compound, space group, functional, G_iso [GPa], isotropic modulus of elasticity E [GPa], isotropic Poisson's ratio, elastic stiffness constant C11 [GPa], elastic stiffness constant C12 [GPa], elastic stiffness constant C13 [GPa], lab value
Bi2ZnB2O7, Pba2, HSE06, 49.6, 127, 0.278, 167, 55.6, 64.5, -
GdAl2, Fd-3m, r2SCAN+D3, 71.9, 168, 0.169, 185, 34.6, 34.6, "C11 161 GPa, C12 34.92 GPa (4 K, measured elastic constants)"